| crystal | space group | case | observed | method | remark | result |
|---|---|---|---|---|---|---|
| Ni2Y5Te | Fmmm | - | - | HSE06 | - | mean density of states in a window of roughly ±0.4 eV centred on EF 0.701 states/eV per atom |
| Ga13Mg3 | Amm2 | - | - | WC | - | mean density of states in a window of roughly ±0.4 eV centred on EF 0.365 states/eV per atom |
| Ga2IrHf5 | Fmmm | Ir_Ga^0 center, 32-atom cell, chemical potentials of the pure elements | - | HSE06 | doubtful: it includes the strain energy of another functional's geometry | defect formation enthalpy ΔHf -1.15 eV |
| germanium monoselenide | R-3m | 2D sheet, 1 monolayer | GeSe (orthorhombic (GeS-type, Pnma)): ionisation energy = 5.47 eV (photoemission) | WC | doubtful | ionization energy 5.70 eV |
| PtSnHfS2Se4 | Cm | - | - | GLLB-SC | doubtful | conduction-band effective mass 1.22 m0 |
| BiInCs2I6 | R3 | - | - | AM05 | - | conduction-band effective mass 0.12 m0 |
| Pd2Mo | R-3m | (10-11)-oriented surface, slab thickness = 11.9 Å | - | r2SCAN | - | work function 4.78 eV |
| SnPbSSe | Cm | (010)-oriented surface, slab thickness = 6.3 Å | - | r2SCAN | - | ionization energy 4.95 eV |